We ran DFT-PBEsol on PdNi6In5 (space group Imm2) (+1% biaxial strain in the (001) plane) and found that its unit-cell parameter a is 5.163 Å, its unit-cell parameter b is 8.720 Å, its length of lattice vector c is 8.804 Å, its D_calc is 8.652 g/cm³, its mean nearest-neighbour distance is 2.561 Å and its shortest Ni–X distance (X in the first shell) is 2.537 Å. We ran DFT-PBEsol on ZrO2 (zirconium oxide) (space group P42/nmc) and found that its unit-cell parameter a is 3.576 Å, its length of lattice vector c is 5.165 Å, its D_calc is 6.195 g/cm³ and its mean nearest-neighbour distance is 2.068 Å. As measured, it has a = 3.592, c = 5.179 Å (diffraction) and a density of 6.09 g/cm³ (tetragonal, ceramic, Y2O3-stabilised). When GaIn2NAs2 (space group P3m1) (under an applied pressure of 1.5 GPa) is calculated with DFT-PBE, the unit-cell parameter a is 3.973 Å, the length of lattice vector c is 10.02 Å, the D_calc is 5.616 g/cm³, the mean nearest-neighbour distance is 2.380 Å, the shortest Ga–X distance (X in the first shell) is 2.337 Å and the longest center-to-vertex distance in the Ga coordination polyhedron is 2.474 Å. When wurtzite AlSb (space group P63mc) (-1% (11-20) biaxial strain) is calculated with DFT-PBEsol, the unit-cell parameter a is 4.324 Å, the length of lattice vector c is 7.089 Å, the D_calc is 4.267 g/cm³, the mean nearest-neighbour distance is 2.653 Å, the shortest Sb–X distance (X in the first shell) is 2.653 Å and the longest center-to-vertex distance in the Sb coordination polyhedron is 2.661 Å. Measurements on unstrained AlSb (cubic, F-43m) find a density of 4.26 g/cm³ (298 K).